DFT results

orthorhombic Hf3VCN3 [Amm2, no. 38], +1.5% shear, axes [010] and [001]; LDA; magnetic moment: 0.03 μB per atom
Mn3Co2Ni7 [P2/m]; PBEsol; magnetic moment: 1.11 μB per atom
CoNi3Cu2Sn2 [Pm], +2.4% biaxial strain in the (010) plane; PBE; magnetic moment: 0.10 μB per atom
MnNBr [P-6m2]; r²SCAN+rVV10 (remark: not the ground state); magnetic moment: 1.33 μB per atom
gamma-NaFeO2, relaxed from P212121; SCAN (remark: not the ground state); magnetic moment: 1.25 μB per atom; vs experiment: NaFeO2 (R-3m): saturation moment per atom 1.25 μB (in a saturating field, pulsed-field magnetization to 25 T)
MnSbO2F2 [C2/c]; r2SCAN; magnetic moment: 0.67 μB per atom
tetragonal Mn6RuPtN2 [P4/mmm, no. 123]; r2SCAN; magnetic moment: 1.89 μB per atom
tetragonal Fe2PtNi9 [P4/mmm, no. 123]; LDA; magnetic moment: 0.95 μB per atom
cubic Fe3AlH [Pm-3m, no. 221], -1.6% uniaxial strain parallel to [110]; PBEsol; magnetic moment: 1.22 μB per atom
orthorhombic Fe2PtNi5 [Pmmm, no. 47]; r2SCAN; magnetic moment: 1.34 μB per atom
Sr3Ni2O5 [Immm], -1.2% biaxial strain in the (100) plane; vdW-DF2; magnetic moment: 0.09 μB per atom
CoNiO2 [R-3m], -0.75% uniaxial strain along [0001]; PBEsol; magnetic moment: 0.25 μB per atom
monoclinic CoNiCuAl3 [Pm, no. 6], -2.25% (010) biaxial strain, out-of-plane dimension fixed; PBEsol; magnetic moment: 0.06 μB per atom
L12 MnNi3 [Pm-3m, no. 221]; PBEsol; magnetic moment: 1.20 μB per atom; vs experiment: saturation moment per atom 1.1 μB (Cu3Au(L1_2) type, ordered, extrapolated to 0 K, highest reported value)
FePtGe2 [P21], +2.4% biaxial strain in the (001) plane; r2SCAN; magnetic moment: 0.00 μB per atom
ilmenite-type MnSnO3; r2SCAN (remark: not the ground state); magnetic moment: 1.00 μB per atom